Calculated properties

At the DFT-r2SCAN level, Be2CuAlTe4 (I-42m) (at 4.5 GPa) (remark: without LO-TO splitting) shows a top zone-centre optical mode of 504 cm⁻¹. At the DFT-HSE06 level, In2 O3 (C2/m) shows a calculated lowest direct band-gap energy E_dir of 2.247 eV. Experiment gives In2 O3 (cubic, Ia-3) a band gap of 2.8 eV (direct). At the DFT-r2SCAN level, B19 TiPt ((001) biaxial strain, ε∥ = +2%, ε⊥ = 0) shows a N(E) within ~0.2 eV of EF of 0.927 states/eV per atom, a mean Fermi speed of 3.421 10⁵ m/s, a strain energy per atom of 18.25 meV/atom and a half-trace of the in-plane stress tensor (compression negative) of 8.881 GPa. According to DD-r²SCANH, B1 O4 Rb1 Ti1 (F-43m) has a calculated lowest direct band-gap energy E_dir of 7.481 eV. At the MACE-MPA-0 (machine-learned potential) level, YCoIn5 (P4/mmm) shows a cell volume per atom of 22.7 Å³ per atom. According to MACE-MPA-0 (machine-learned potential), Ni3CuAl2 (P4/mmm) has a bulk modulus B0 of 162 GPa. At the rVV10 level, GeBiTe3 (R-3) shows a cell volume per atom of 34.8 Å³ per atom. According to DFT-r2SCAN, Al1 Cs1 Si1 (P-6m2) has an electron band mass of 0.25 m₀. According to evGW0@r²SCAN, CsCdTlF4 (I4mm) has a calculated lowest direct band-gap energy E_dir of 7.247 eV. According to DFT-PBEsol, Ni1 Ta1 (P4/nmm) has a lowest q = 0 optical phonon frequency ν_opt (minus sign if imaginary) of 140.8 cm⁻¹. At the DFT-r2SCAN level, F6 In2 Mo1 Na1 (Fm-3m) shows a largest atomic spin magnetic moment of 1.965 μ_B. At the DFT-r2SCAN level, O2 Pb1 (I4/m) shows an enthalpy of formation of -0.89 eV atom⁻¹. Measurements on O2 Pb1 (β, tetragonal, P42/mnm) find a formation enthalpy of -276.6 kJ/mol (298 K). According to HSE12s, N1 Sn1 V3 (Pm-3m) has a calculated bandgap of 0.00 eV. At the PET-OMAD-S (machine-learned potential) level, zinc-blende GaSb (F-43m) (at 2 GPa) (remark: without LO-TO splitting) shows a top zone-centre optical mode of 225 cm⁻¹. Measurements on GaSb (F-43m) find a highest zone-centre phonon of 226 cm⁻¹ (by Raman scattering, on a bulk sample). According to PET-OMat-S (machine-learned potential), V3 W5 (Im-3m) (biaxial ε∥ = -1.5%, (110) plane) has a cell volume per atom of 14.9 Å³ per atom. At the GW (G0W0@HSE06) level, Sc2InN3 (I4/mmm) (+1.5% biaxial strain in the (001) plane) shows a calculated lowest direct band-gap energy E_dir of 1.726 eV. According to r²SCAN+SOC, Fe2PtPd (P4/mmm) has a total magnetic moment per atom of 1.76 μ_B/atom. According to DFT-PBEsol, P1 Sr1 Zn1 (C2/m) has a ΘD (elastic) of 293.1 K. According to MGGAC, Bi1 In1 S3 (P2_1/m) has a calculated lowest direct band-gap energy E_dir of 2.346 eV. As measured, Bi1 In1 S3 (Pnma) has a band gap of 1.3 eV (film, 500 nm, optical absorption). At the MACE-MPA-0 (machine-learned potential) level, WAlO4 (Cmmm) (+3.6% biaxial strain in the (010) plane, other dimensions held) (remark: doubtful: it relaxed to a cell whose proportions differ from the given one's by over 8%; without LO-TO splitting) shows a top zone-centre optical mode of 660 cm⁻¹. At the DFT (LDA) level, Hg1 Li1 Pt1 Ta1 (F-43m) shows a calculated bandgap of 1.06 eV. According to DFT-r2SCAN, Mg1 O1 Sc2 (R3m) has an in-plane ρλ product of 10.81 10⁻¹⁶ Ω m² and a ρ0λ along c of 22.62 10⁻¹⁶ Ω m². According to DFT-r2SCAN, Al1 Co1 Mn2 (F-43m) (uniaxially strained by -1% along [001]) has a crystal density of 6.317 g/cm^3, a ⟨dNN⟩ of 2.557 Å, a shortest Al–X distance (X in the first shell) of 2.557 Å, a distance from Al to its farthest first-shell neighbor of 2.557 Å and a mean lateral strain ε_lat of 0.462 %. According to DFT-HSE06, Nb1 Re2 V1 (Fm-3m) has a c44 of 129.5 GPa, an isotropic Poisson ratio (VRH) of 0.279, an aggregate compressional wave velocity VP of 5.925 km s⁻¹, a transverse elastic wave velocity in the polycrystal of 3.280 km s⁻¹ and a ΘD (elastic) of 442.4 K.